Calculated properties

PBE predicts that tetragonal LiBiSe2 (P4mm, No. 99) (remark: without LO-TO splitting) has a highest zone-center phonon frequency of 198 cm⁻¹.
PBE gives rhombohedral Mg2ZrTiS6 (R3, No. 146) (uniaxial [11-20] strain of -3%, laterally clamped) (remark: without LO-TO splitting) a highest zone-center phonon frequency of 360 cm⁻¹.
GFN1-xTB (tight binding) gives tetragonal InGa2N3 (I-4m2, No. 119) ([001] axis strained uniaxially by +1%) (remark: without LO-TO splitting) a highest zone-center phonon frequency of 470 cm⁻¹.
SevenNet-l3i5 (machine-learned potential) gives orthorhombic Sr2PbTiO6 (Amm2, No. 38) (remark: without LO-TO splitting) a highest zone-center phonon frequency of 701 cm⁻¹.
LDA gives trigonal ordered Mg0.5Zn0.5O (P3m1, No. 156) ((0001) plane strained biaxially by +1.5%) (remark: without LO-TO splitting) a highest zone-center phonon frequency of 543 cm⁻¹.
PBE gives hexagonal BaS (P63/mmc, No. 194) ([1-100] axis strained uniaxially by +0.8%) (remark: without LO-TO splitting) a highest zone-center phonon frequency of 235 cm⁻¹. When unstrained BaS (Fm-3m) is measured, the highest zone-centre phonon is 150 cm⁻¹ (infrared reflection TO mode).
PBEsol predicts that trigonal ordered Hg0.5Zn0.5Se (P3m1, No. 156) (remark: without LO-TO splitting) has a highest zone-center phonon frequency of 207 cm⁻¹.
PBEsol gives rock-salt TiN (Fm-3m) (+0.75% biaxial strain in the (001) plane) (remark: without LO-TO splitting) a highest zone-center phonon frequency of 545 cm⁻¹.
SevenNet-0 (machine-learned potential) gives tetragonal CePbCuO4 (I4mm, No. 107) (remark: without LO-TO splitting) a highest zone-center phonon frequency of 479 cm⁻¹.
CHGNet 0.3.0 (machine-learned potential) predicts that RhPt2 (P-3m1) (remark: without LO-TO splitting) has a highest zone-center phonon frequency of 153 cm⁻¹.
r2SCAN predicts that a two-dimensional crystal of CdI2 (remark: without LO-TO splitting) has a highest zone-center phonon frequency of 146 cm⁻¹.
PET-OMAD-S (machine-learned potential) predicts that hexagonal W6HgSiSe6 (P-6, No. 174) (remark: without LO-TO splitting) has a highest zone-center phonon frequency of 253 cm⁻¹.
GFN1-xTB (tight binding) gives beta-Si3N4 (P63/m) (at 10 GPa) (remark: without LO-TO splitting) a highest zone-center phonon frequency of 913 cm⁻¹. Measurements on Si3N4 (P63/m) at ambient pressure find a highest zone-centre phonon of 1047 cm⁻¹ (Raman).
rev-vdW-DF2 predicts that SnPtS4 (P-3m1) (remark: without LO-TO splitting) has a highest zone-center phonon frequency of 338 cm⁻¹.
PBE gives monoclinic SnGeSi2O8 (C2, No. 5) (remark: without LO-TO splitting) a highest zone-center phonon frequency of 1059 cm⁻¹.
PBEsol predicts that Rh2O3 (R-3c) (remark: without LO-TO splitting) has a highest zone-center phonon frequency of 627 cm⁻¹.
PET-OMAD-S (machine-learned potential) predicts that CuSbS2 (R-3m) (remark: without LO-TO splitting) has a highest zone-center phonon frequency of 267 cm⁻¹. Measurements on CuSbS2 (orthorhombic chalcostibite, Pnma) find a highest zone-centre phonon of 332 cm⁻¹ (film, Raman spectroscopy).
PBE gives orthorhombic ordered Ta0.5Nb0.5P (Imm2, No. 44) (biaxially strained by +1.6% in the (001) plane, cell otherwise fixed) (remark: without LO-TO splitting) a highest zone-center phonon frequency of 379 cm⁻¹.
PET-MAD-S 1.6 (machine-learned potential) predicts that δ-WN (uniaxial [1-100] strain of +3.6%, laterally clamped) (remark: without LO-TO splitting) has a highest zone-center phonon frequency of 427 cm⁻¹.
PBE predicts that rhombohedral Be3ZnSSe3 (R3m, No. 160) (remark: without LO-TO splitting) has a highest zone-center phonon frequency of 552 cm⁻¹.
PBE gives Mg2CdZnO4 (P3m1) (+3.6% biaxial strain in the (11-20) plane, other dimensions held) (remark: without LO-TO splitting) a highest zone-center phonon frequency of 547 cm⁻¹.
LDA gives monoclinic WC3O8 (C2, No. 5) (remark: without LO-TO splitting) a highest zone-center phonon frequency of 1286 cm⁻¹.
PBEsol gives cubic CaF2 ((001) plane strained biaxially by -1%) (remark: without LO-TO splitting) a highest zone-center phonon frequency of 332 cm⁻¹. Experimentally, unstrained CaF2 (fluorite, Fm-3m) has a highest zone-centre phonon of 320 cm⁻¹ (Raman spectroscopy).
PET-MAD-S 1.6 (machine-learned potential) predicts that cubic AlP ((110) plane strained biaxially by -1.2%) (remark: without LO-TO splitting) has a highest zone-center phonon frequency of 446 cm⁻¹. Experiment gives unstrained AlP (zincblende, F-43m) a zone-centre TO phonon of 54.5 meV.